Measurements on Cr2O3 (R-3c) find a volume of 9.62 Å³/atom (diffraction). DFT (PBEsol) gives α-chromia a mean atomic volume of 9.3 Å³ per atom. rigid-ion Morse (force field) gives SnSi2O6 (space group C2) (-2.4% biaxial strain in the (001) plane) (remark: doubtful: it relaxed to a cell whose proportions differ from the given one's by over 8%) a mean atomic volume of 14.2 Å³ per atom.